## orthorhombic SnPb2S3 (space group Pmmn), (001) biaxial strain, ε_∥ = +1%, ε_⊥ = 0
rMS-RPBEl results
strain energy: 1.876 meV atom⁻¹
average in-plane stress (tensile positive): 1.173 GPa

## monoclinic ordered Mg0.5Zn0.25Hg0.25Se (space group Cm), uniaxially strained by +2% along [100], zero transverse strain
HSE06 results
theoretical bandgap: 1.87 eV

## Nb2SC MAX phase (space group P6_3/mmc)
r²SCAN results
formation energy: -0.98 eV/atom

## cubic iron monoaluminide (space group Pm-3m), shear strain of +4.5% between the [001] and [110] directions
PBEsol results
mean distance to the closest neighbouring atom: 2.412 angstrom
minimum first-shell distance around Al: 2.412 angstrom
maximum distance from Al to its first-shell neighbors: 2.517 angstrom

## rhombohedral MoNiCu2O6 (space group R3)
r²SCAN results
total magnetic moment per atom: 0.40 μ_B/atom

## tetragonal nitrogen (space group P4_2/mnm), pressurized to 1 GPa
r²SCAN+D3(BJ) results
average electron effective mass: 1.11 mₑ

## monoclinic benzene chromium tricarbonyl (space group P2_1/m), pressurized to 3 GPa
HSE06+D3 results
cell length a: 5.682 angstrom
unit-cell parameter b: 10.37 angstrom
c: 6.205 angstrom
mass per unit volume: 1.965 g cm⁻³
mean distance to the closest neighbouring atom: 1.141 angstrom
minimum first-shell distance around C: 1.075 angstrom
expt.: C9H6CrO3 (P21/m): a = 6.023, b = 10.94, c = 6.517 Å (single crystal, 100 K, single-crystal X-ray diffraction, on the paper's own axes)

## monoclinic Ge6H18F2N2Pd (space group C2/m)
optB88-vdW results
theoretical bandgap: 2.22 eV

## WPt5 (space group P4/mmm), at 8 GPa
LDA results
DOS near E_F (about ±0.2 eV): 1.172 states/eV per atom

## cubic PtBa4 (space group Pm-3m)
r²SCAN results
K_0: 18 GPa

## Co3NiAl2 (space group Cm), +1.6% biaxial strain in the (100) plane
r²SCAN results
total magnetic moment per atom: 0.84 μ_B/atom

## tetragonal chromium disilicide (space group P4/mmm)
PBEsol results
remark: not the ground state
softest optical mode frequency at q = 0 (negative if unstable): 208.5 1/cm

## La3CuZrS7 (space group P63), -2.4% biaxial strain in the (10-10) plane
HSE06 results
c: 6.510 angstrom
mass per unit volume: 4.712 g cm⁻³
mean distance to the closest neighbouring atom: 2.457 angstrom
minimum first-shell distance around Zr: 2.387 angstrom
maximum distance from Zr to its first-shell neighbors: 2.431 angstrom
out-of-plane strain ε_⊥ for the (10-10) orientation: 2.389 %

## TaRu3 (space group I4/mmm)
M06-SX results
DOS near E_F (about ±0.2 eV): 0.655 states/eV per atom
Fermi velocity averaged over the Fermi surface: 6.760 10⁵ m/s

## tetragonal Au2Pd9Mn (space group P4/mmm)
revTPSS results
formation energy: -0.13 eV/atom

## C2P2O6S2 (space group C2/c), at 6 GPa
r²SCAN+D3(BJ) results
softest optical mode frequency at q = 0 (negative if unstable): 21.08 1/cm